{"compound": "Mo6SnPb", "space_group": "Pm-3, no. 200", "system": "-1.5% equibiaxial strain in (001)", "method": "r²SCAN", "D(E) averaged from about 0.2 eV below to about 0.2 eV above EF [states/eV per atom]": 0.547, "strain energy [meV/atom]": 11.23, "average in-plane normal stress (+ tensile, − compressive) [GPa]": -7.114}
{"compound": "PrVOSe2", "space_group": "C2/m, no. 12", "system": "-1.5% (001) biaxial strain, out-of-plane dimension fixed", "method": "PET-OMat-S (machine-learned potential)", "strain energy [meV/atom]": 6.061, "average in-plane normal stress (+ tensile, − compressive) [GPa]": -3.426}
{"compound": "Ba5MgTe5S", "space_group": "Cm, no. 8", "method": "r²SCANh", "theoretical VBM–CBM gap [eV]": 2.41}
{"compound": "BaAuZn2Pb", "space_group": "I4mm", "method": "MACE-MPA-0 (machine-learned potential)", "volume [Å³/atom]": 26.2}
{"compound": "C6H2B2Cl2O4", "space_group": "P-1", "method": "DD-RSH-CAM", "theoretical VBM–CBM gap [eV]": 6.48}
{"compound": "VAsSiO", "space_group": "Pmma, no. 51", "method": "GGA-PBEsol", "ρ [g/cm³]": 5.254, "mean NN distance [Å]": 2.039, "cell length a [Å]": 5.515, "lattice parameter b [Å]": 3.613, "lattice constant c [Å]": 5.391, "average distance from the V site to its 2 nearest neighbors [Å]": 2.068}
{"compound": "Y3Co7Ir2", "space_group": "R-3m, no. 166", "method": "GGA-PBEsol", "volume [Å³/atom]": 14.5}
{"compound": "L10 NiPt", "space_group": "P4/mmm", "system": "+2.4% biaxial strain in the (100) plane", "method": "r²SCAN-L", "D(E) averaged from about 0.2 eV below to about 0.2 eV above EF [states/eV per atom]": 1.227, "avg. Fermi velocity vF [10⁵ m/s]": 3.530, "spin polarization near EF [%]": -61.99, "maximum local spin moment [μ_B]": 0.810, "strain energy [meV/atom]": 15.71, "average in-plane normal stress (+ tensile, − compressive) [GPa]": 8.001, "experiment": "unstrained Ni0.5Pt0.5 (alloy, Fm-3m): ordered moment 0.28 μB (for Ni, magnetic diffuse neutron scattering)"}
{"compound": "rock-salt InAs", "space_group": "Fm-3m", "method": "r²SCAN", "cell length a [Å]": 5.686, "ρ [g/cm³]": 6.854, "mean NN distance [Å]": 2.843, "min. As–1NN distance [Å]": 2.843, "maximum first-shell bond length around arsenic [Å]": 2.843, "experiment": "InAs (zincblende, F-43m): density 5.67 g/cm³ (300 K)"}
{"compound": "ordered In0.5Al0.5N", "space_group": "P-3m1, no. 164", "method": "GGA-PBEsol", "volume [Å³/atom]": 12.5}
{"compound": "Ga4Al3P4As3", "space_group": "Imm2, no. 44", "method": "GGA-PBEsol", "formation energy [eV/atom]": -0.43}
{"compound": "Ca2CoO3", "space_group": "Immm", "method": "vdW-DF2", "remark": "doubtful: it includes the strain energy of another functional's geometry", "formation energy [eV/atom]": -2.59}
{"compound": "Nb15V", "space_group": "Cmmm, no. 65", "method": "GGA-PBEsol", "volume [Å³/atom]": 17.2}
{"compound": "Al6PAs2Sb3", "space_group": "Cm", "method": "r²SCAN", "formation energy [eV/atom]": -0.42}
{"compound": "ZrSiC2", "space_group": "Pmm2, no. 25", "method": "GGA-PBEsol", "remark": "without LO-TO splitting", "highest optical phonon frequency at Γ [cm⁻¹]": 1104}
{"compound": "C4H9NO4Se", "space_group": "Pc, no. 7", "system": "at 1 GPa", "method": "r²SCAN", "hole effective mass (harmonic mean over directions) [mₑ]": 2.021}
{"compound": "ordered W0.5Mo0.5O3", "space_group": "P4/mmm, no. 123", "system": "at 2.5 GPa", "method": "r²SCAN", "cell length a [Å]": 3.788, "lattice constant c [Å]": 7.576, "ρ [g/cm³]": 5.739, "mean NN distance [Å]": 1.892, "min. W–1NN distance [Å]": 1.894, "maximum first-shell bond length around tungsten [Å]": 1.899}
{"compound": "AuSb", "space_group": "P21/m, no. 11", "method": "optPBE-vdW", "D(E) averaged from about 0.2 eV below to about 0.2 eV above EF [states/eV per atom]": 0.479, "avg. Fermi velocity vF [10⁵ m/s]": 10.12}
{"compound": "KLiAgAs", "space_group": "R3m", "method": "GGA-PBEsol", "volume [Å³/atom]": 25.0}
{"compound": "ordered Ba0.5Sr0.5Cd", "space_group": "R3m, no. 160", "method": "r²SCAN", "Debye temperature from elastic constants [K]": 129.6}
{"compound": "SiO2", "space_group": "Ama2, no. 40", "system": "at 4 GPa", "method": "r²SCAN", "electron effective mass m* [mₑ]": 0.52, "experiment": "SiO2 (amorphous): electron mass 0.5 m_e (film, tunnelling effective mass, thermally grown thin oxide, Fowler-Nordheim tunnelling)"}
{"compound": "Sr3Sc2O6", "space_group": "I4/mmm", "system": "+4.5% shear strain between [100] and [001]", "method": "GW (G₀W₀@r²SCAN)", "theoretical VBM–CBM gap [eV]": 4.08}
{"compound": "Pb3ZnS4", "space_group": "P-43m, no. 215", "method": "GGA-PBEsol", "volume [Å³/atom]": 30.1}
{"compound": "triclinic Ag2Mo2O7", "system": "+2% equibiaxial strain in (100)", "method": "HSE", "cell length a [Å]": 5.991, "lattice parameter b [Å]": 7.888, "lattice constant c [Å]": 7.853, "ρ [g/cm³]": 5.320, "mean NN distance [Å]": 1.863, "min. O–1NN distance [Å]": 1.693, "experiment": "Ag2Mo2O7 (P-1): a = 6.091, b = 7.459, c = 7.667 Å (single crystal, 150 K, single-crystal XRD, on the paper's own axes)"}